## ordered W0.75Mo0.25S2 (P-6m2)
r2SCAN+rVV10 results
mean coefficient of linear thermal expansion at 1000 K: 7.8 ×10⁻⁶ K⁻¹
mean coefficient of linear thermal expansion at 1300 K: 7.9 ×10⁻⁶ K⁻¹

## ScCu2O4 (I4_1/a)
DFT (r2SCAN) results
mean coefficient of linear thermal expansion at 100 K: 2.6 ×10⁻⁶ K⁻¹
mean coefficient of linear thermal expansion at 200 K: 6.1 ×10⁻⁶ K⁻¹
mean coefficient of linear thermal expansion at room temperature: 7.9 ×10⁻⁶ K⁻¹
mean coefficient of linear thermal expansion at 400 K: 8.8 ×10⁻⁶ K⁻¹
mean coefficient of linear thermal expansion at 500 K: 9.2 ×10⁻⁶ K⁻¹
mean coefficient of linear thermal expansion at 700 K: 9.7 ×10⁻⁶ K⁻¹

## Ba2TaN3 (C2/c)
DFT (r2SCAN) results
mean coefficient of linear thermal expansion at 1000 K: 11.5 ×10⁻⁶ K⁻¹

## WIn6O12 (R-3)
DFT (r2SCAN) results
mean coefficient of linear thermal expansion at 100 K: 3.1 ×10⁻⁶ K⁻¹
mean coefficient of linear thermal expansion at 200 K: 5.6 ×10⁻⁶ K⁻¹
mean coefficient of linear thermal expansion at room temperature: 6.9 ×10⁻⁶ K⁻¹
mean coefficient of linear thermal expansion at 400 K: 7.6 ×10⁻⁶ K⁻¹
mean coefficient of linear thermal expansion at 500 K: 8.0 ×10⁻⁶ K⁻¹
mean coefficient of linear thermal expansion at 700 K: 8.4 ×10⁻⁶ K⁻¹

## Zn2Ge3O8 (P4_332)
DFT (r2SCAN) results
mean coefficient of linear thermal expansion at 100 K: 1.4 ×10⁻⁶ K⁻¹
mean coefficient of linear thermal expansion at 200 K: 3.7 ×10⁻⁶ K⁻¹
mean coefficient of linear thermal expansion at room temperature: 5.3 ×10⁻⁶ K⁻¹
mean coefficient of linear thermal expansion at 400 K: 6.1 ×10⁻⁶ K⁻¹
mean coefficient of linear thermal expansion at 500 K: 6.6 ×10⁻⁶ K⁻¹
mean coefficient of linear thermal expansion at 700 K: 7.1 ×10⁻⁶ K⁻¹

## B2 CoZr (Pm-3m)
DFT (r2SCAN) results
mean coefficient of linear thermal expansion at 1000 K: 7.8 ×10⁻⁶ K⁻¹
mean coefficient of linear thermal expansion at 1300 K: 7.8 ×10⁻⁶ K⁻¹

## Ba3Si4 (P42/mnm)
DFT (r2SCAN) results
mean coefficient of linear thermal expansion at 100 K: 10.2 ×10⁻⁶ K⁻¹
mean coefficient of linear thermal expansion at 200 K: 12.4 ×10⁻⁶ K⁻¹
mean coefficient of linear thermal expansion at room temperature: 13.0 ×10⁻⁶ K⁻¹
mean coefficient of linear thermal expansion at 400 K: 13.2 ×10⁻⁶ K⁻¹
mean coefficient of linear thermal expansion at 500 K: 13.2 ×10⁻⁶ K⁻¹
mean coefficient of linear thermal expansion at 700 K: 13.1 ×10⁻⁶ K⁻¹

## Bi2Ge3O9 (P6_3/m)
DFT (r2SCAN) results
mean coefficient of linear thermal expansion at 1000 K: 5.9 ×10⁻⁶ K⁻¹
mean coefficient of linear thermal expansion at 1300 K: 5.9 ×10⁻⁶ K⁻¹

## eta-Sn4Au (Ccce)
DFT (r2SCAN) results
mean coefficient of linear thermal expansion at 100 K: 17.5 ×10⁻⁶ K⁻¹
mean coefficient of linear thermal expansion at 200 K: 19.5 ×10⁻⁶ K⁻¹
mean coefficient of linear thermal expansion at room temperature: 19.9 ×10⁻⁶ K⁻¹
mean coefficient of linear thermal expansion at 400 K: 20.0 ×10⁻⁶ K⁻¹
mean coefficient of linear thermal expansion at 500 K: 20.0 ×10⁻⁶ K⁻¹
observed: linear thermal expansion coefficient 19.7 10⁻⁶/K (298 K, Bond X-ray diffractometry)

## Zr4N (Cmce)
DFT (r2SCAN) results
mean coefficient of linear thermal expansion at 1000 K: 5.6 ×10⁻⁶ K⁻¹
mean coefficient of linear thermal expansion at 1300 K: 5.6 ×10⁻⁶ K⁻¹

## ZnBa (Pm-3m)
DFT (r2SCAN) results
mean coefficient of linear thermal expansion at 100 K: 19.5 ×10⁻⁶ K⁻¹
mean coefficient of linear thermal expansion at 200 K: 21.0 ×10⁻⁶ K⁻¹
mean coefficient of linear thermal expansion at room temperature: 22.0 ×10⁻⁶ K⁻¹
mean coefficient of linear thermal expansion at 400 K: 22.0 ×10⁻⁶ K⁻¹
mean coefficient of linear thermal expansion at 500 K: 22.0 ×10⁻⁶ K⁻¹
mean coefficient of linear thermal expansion at 700 K: 22.0 ×10⁻⁶ K⁻¹

## Rh (Fm-3m)
DFT (r2SCAN) results
mean coefficient of linear thermal expansion at 100 K: 5.3 ×10⁻⁶ K⁻¹
mean coefficient of linear thermal expansion at 200 K: 7.8 ×10⁻⁶ K⁻¹
mean coefficient of linear thermal expansion at room temperature: 8.5 ×10⁻⁶ K⁻¹
mean coefficient of linear thermal expansion at 400 K: 8.8 ×10⁻⁶ K⁻¹
mean coefficient of linear thermal expansion at 500 K: 9.0 ×10⁻⁶ K⁻¹
mean coefficient of linear thermal expansion at 700 K: 9.2 ×10⁻⁶ K⁻¹
observed: linear thermal expansion coefficient 8.3 10⁻⁶/K (273 to 373 K)

## Y7ScO12 (C2/c)
DFT (r2SCAN) results
mean coefficient of linear thermal expansion at 1000 K: 8.5 ×10⁻⁶ K⁻¹
mean coefficient of linear thermal expansion at 1300 K: 8.6 ×10⁻⁶ K⁻¹

## B33 PtHf (Cmcm)
DFT (r2SCAN) results
mean coefficient of linear thermal expansion at 100 K: 6.3 ×10⁻⁶ K⁻¹
mean coefficient of linear thermal expansion at 200 K: 7.6 ×10⁻⁶ K⁻¹
mean coefficient of linear thermal expansion at room temperature: 7.9 ×10⁻⁶ K⁻¹
mean coefficient of linear thermal expansion at 400 K: 8.0 ×10⁻⁶ K⁻¹
mean coefficient of linear thermal expansion at 500 K: 8.1 ×10⁻⁶ K⁻¹
mean coefficient of linear thermal expansion at 700 K: 8.2 ×10⁻⁶ K⁻¹

## 2H-NbSe2 (P6_3/mmc)
r2SCAN+rVV10 results
mean coefficient of linear thermal expansion at 100 K: 6.7 ×10⁻⁶ K⁻¹
mean coefficient of linear thermal expansion at 200 K: 8.2 ×10⁻⁶ K⁻¹
mean coefficient of linear thermal expansion at room temperature: 8.4 ×10⁻⁶ K⁻¹
mean coefficient of linear thermal expansion at 400 K: 8.3 ×10⁻⁶ K⁻¹
mean coefficient of linear thermal expansion at 500 K: 8.1 ×10⁻⁶ K⁻¹
mean coefficient of linear thermal expansion at 700 K: 7.7 ×10⁻⁶ K⁻¹

## α-ZnP2O6 (C2/c)
DFT (r2SCAN) results
mean coefficient of linear thermal expansion at 1000 K: 9.2 ×10⁻⁶ K⁻¹

## Ti6BaO13 (P-1)
DFT (r2SCAN) results
mean coefficient of linear thermal expansion at 100 K: 4.5 ×10⁻⁶ K⁻¹
mean coefficient of linear thermal expansion at 200 K: 7.6 ×10⁻⁶ K⁻¹
mean coefficient of linear thermal expansion at room temperature: 9.1 ×10⁻⁶ K⁻¹
mean coefficient of linear thermal expansion at 400 K: 9.8 ×10⁻⁶ K⁻¹
mean coefficient of linear thermal expansion at 500 K: 10.2 ×10⁻⁶ K⁻¹
mean coefficient of linear thermal expansion at 700 K: 10.6 ×10⁻⁶ K⁻¹

## Mo3Zn2N (P4132)
DFT (r2SCAN) results
mean coefficient of linear thermal expansion at 100 K: 5.3 ×10⁻⁶ K⁻¹
mean coefficient of linear thermal expansion at 200 K: 7.8 ×10⁻⁶ K⁻¹
mean coefficient of linear thermal expansion at room temperature: 8.8 ×10⁻⁶ K⁻¹
mean coefficient of linear thermal expansion at 400 K: 9.2 ×10⁻⁶ K⁻¹
mean coefficient of linear thermal expansion at 500 K: 9.5 ×10⁻⁶ K⁻¹
mean coefficient of linear thermal expansion at 700 K: 9.7 ×10⁻⁶ K⁻¹

## chalcopyrite CuBS2
DFT (r2SCAN) results
mean coefficient of linear thermal expansion at 100 K: 3.5 ×10⁻⁶ K⁻¹
mean coefficient of linear thermal expansion at 200 K: 6.8 ×10⁻⁶ K⁻¹
mean coefficient of linear thermal expansion at room temperature: 8.6 ×10⁻⁶ K⁻¹
mean coefficient of linear thermal expansion at 400 K: 9.5 ×10⁻⁶ K⁻¹
mean coefficient of linear thermal expansion at 500 K: 10.0 ×10⁻⁶ K⁻¹
mean coefficient of linear thermal expansion at 700 K: 10.4 ×10⁻⁶ K⁻¹

## ordered Hg0.5Cd0.5Te (R3m)
r2SCAN+rVV10 results
mean coefficient of linear thermal expansion at 1000 K: 4.5 ×10⁻⁶ K⁻¹
mean coefficient of linear thermal expansion at 1300 K: 4.5 ×10⁻⁶ K⁻¹

## SnZnSb2 (I-42d)
r2SCAN+rVV10 results
mean coefficient of linear thermal expansion at 100 K: 4.0 ×10⁻⁶ K⁻¹
mean coefficient of linear thermal expansion at 200 K: 6.2 ×10⁻⁶ K⁻¹
mean coefficient of linear thermal expansion at room temperature: 6.8 ×10⁻⁶ K⁻¹
mean coefficient of linear thermal expansion at 400 K: 7.0 ×10⁻⁶ K⁻¹
mean coefficient of linear thermal expansion at 500 K: 7.1 ×10⁻⁶ K⁻¹
mean coefficient of linear thermal expansion at 700 K: 7.2 ×10⁻⁶ K⁻¹

## HgCu2SiS4 (I-42m)
DFT (r2SCAN) results
mean coefficient of linear thermal expansion at 100 K: 5.2 ×10⁻⁶ K⁻¹
mean coefficient of linear thermal expansion at 200 K: 8.8 ×10⁻⁶ K⁻¹
mean coefficient of linear thermal expansion at room temperature: 10.2 ×10⁻⁶ K⁻¹
mean coefficient of linear thermal expansion at 400 K: 10.7 ×10⁻⁶ K⁻¹
mean coefficient of linear thermal expansion at 500 K: 11.0 ×10⁻⁶ K⁻¹
mean coefficient of linear thermal expansion at 700 K: 11.3 ×10⁻⁶ K⁻¹

## AlB2-type CrB2 (P6/mmm)
DFT (r2SCAN) results
mean coefficient of linear thermal expansion at 100 K: 2.0 ×10⁻⁶ K⁻¹
mean coefficient of linear thermal expansion at 200 K: 4.9 ×10⁻⁶ K⁻¹
mean coefficient of linear thermal expansion at room temperature: 6.7 ×10⁻⁶ K⁻¹
mean coefficient of linear thermal expansion at 400 K: 7.9 ×10⁻⁶ K⁻¹
mean coefficient of linear thermal expansion at 500 K: 8.6 ×10⁻⁶ K⁻¹
mean coefficient of linear thermal expansion at 700 K: 9.4 ×10⁻⁶ K⁻¹
observed: linear thermal expansion coefficient 10.5 10⁻⁶/K (300 to 1300 K)

## L12 Ru3Nb
DFT (r2SCAN) results
mean coefficient of linear thermal expansion at 100 K: 5.7 ×10⁻⁶ K⁻¹
mean coefficient of linear thermal expansion at 200 K: 7.8 ×10⁻⁶ K⁻¹
mean coefficient of linear thermal expansion at room temperature: 8.3 ×10⁻⁶ K⁻¹
mean coefficient of linear thermal expansion at 400 K: 8.5 ×10⁻⁶ K⁻¹
mean coefficient of linear thermal expansion at 500 K: 8.7 ×10⁻⁶ K⁻¹
mean coefficient of linear thermal expansion at 700 K: 8.9 ×10⁻⁶ K⁻¹